* Co2YBaO5 (P4/mmm), ferromagnetic (001) planes stacked antiferromagnetically: PBEsol volume 11.7 Å^3/atom [experiment: Co2YBaO5 (P4/mmm): volume 12.61 Å³/atom (diffraction)]
* Pd4Mn3Fe2 (C2/m): PBEsol (remark: not the ground state) volume 13.7 Å^3/atom
* ZnBeSiGeAs4 (C2), I-4 atomic arrangement: SevenNet-0+D3(BJ) (machine-learned potential) volume 20.4 Å^3/atom
* beta-cristobalite silica (I-42d): Vashishta (force field) volume 14.5 Å^3/atom [experiment: SiO2 (P3121): volume 12.62 Å³/atom (diffraction)]
* Cs2O (R-3m): HISS+SOC volume 36.7 Å^3/atom
* Zn3Au5 (P4/mmm), (001)-plane biaxial strain: +1.5%: PBEsol volume 15.9 Å^3/atom
* Nd2MnReSn2 (P-4m2), at 1.5 GPa: PBEsol volume 22.9 Å^3/atom
* PtTiS2Se2 (P-3m1), (11-20)-plane biaxial strain: -0.75%: BEEF-vdW volume 22.9 Å^3/atom
* AsOF (Cc), at 8 GPa: r2SCAN+D3(BJ) volume 12.6 Å^3/atom
* Pb2ZrSnO6 (Pmm2): WC volume 14.3 Å^3/atom
* Ti3ZnLi2O8 (P213), (001)-plane biaxial strain: +1.6%: PBEsol volume 10.5 Å^3/atom
* Pb3SeTe2 (P-3m1): rSCAN volume 32.8 Å^3/atom
* ZrSe2 (R-3m): r2SCAN+D3(BJ) volume 26.2 Å^3/atom
* ScSrS2 (R-3m): PET-OMAD-S (machine-learned potential) volume 20.9 Å^3/atom
* WCoRu3 (Cm): vdW-DF3-opt1 volume 13.3 Å^3/atom
* Eu2Cs2PAs (P4mm): PBEsol volume 35.9 Å^3/atom
* alpha-cesium lead bromide: MACE-MPA-0 (machine-learned potential) volume 43.5 Å^3/atom [experiment: volume 40.45 Å³/atom (diffraction)]
* Ag4CuAl5 (P4/mmm): r2SCAN volume 15.8 Å^3/atom
* Al3NiNb2 (R-3m): MACE-MPA-0 (machine-learned potential) volume 15.1 Å^3/atom
* ScNaS2 (R-3m), under uniaxial strain of +1.5% in the [11-20] direction: SevenNet-0+D3(BJ) (machine-learned potential) volume 19.5 Å^3/atom
* Sn3Pt2 (P21/m): BEEF-vdW volume 24.1 Å^3/atom [experiment: Sn3Pt2 (P63/mmc): volume 21.08 Å³/atom (diffraction)]
* AlBa2O4 (I4/mmm): HSE06 volume 14.6 Å^3/atom
* HfS2Br2 (C2/m), (001)-plane biaxial strain: +3%: HSE06+D3 volume 27.9 Å^3/atom
* ZnPbTe2 (R3m), (0001)-plane biaxial strain: -2%: HSE06+D3 volume 34.3 Å^3/atom